Simulation summary

low cristobalite (silicon dioxide), (001)-oriented surface, 7.0-Å-thick slab / r²SCAN+D4 / calculated energy gap 4.2 eV; vs observed: bulk SiO2 (phase not stated): band gap = 9.0 eV (indirect)
orthorhombic SiSn (space group Pmm2, no. 25), (100)-oriented surface, d_slab = 6.4 Å, hydrogen termination / DFT-LDA / calculated energy gap 1.3 eV
tetragonal chromium tantalate (space group I41md, no. 109) / r2SCAN meta-GGA / calculated energy gap 2.0 eV; vs observed: CrTaO4 (alloy, P42/mnm): band gap = 2.82 eV (UV-vis diffuse reflectance)
orthorhombic PtNiGe2 (space group Pmn21, no. 31), (100)-oriented surface, 7.2-Å-thick slab / DFT (PBE) / calculated energy gap 0.0 eV
orthorhombic GaBNAs (space group Pmn21, no. 31) / HSE06 hybrid DFT / calculated energy gap 1.1 eV
monoclinic indium(III) bromide (space group C2/m, no. 12) / HSE06@PBE / calculated energy gap 3.5 eV
rhombohedral SnGeSeTe (space group R3m, no. 160), (11-20)-oriented surface, 8.4-Å-thick slab / HSE06@PBE / calculated energy gap 1.0 eV
Bi2Sb2Se3Te3 (space group C2/m), sheet, 1 layer / PBE+D3(BJ) / calculated energy gap 0.7 eV
AGS, (110) thin film, ca. 8 Å thick, in the ordered crystal's own setting, outermost S sites occupied by Te / HSE06 hybrid DFT / calculated energy gap 2.6 eV
Heusler VCo2Sn / PW91 / calculated energy gap 0.0 eV
trigonal Cd2SeTe (space group P3m1, no. 156) / PBE0@PBE / calculated energy gap 1.5 eV
MgTiO3, sheet / HSE06 hybrid DFT / calculated energy gap 5.1 eV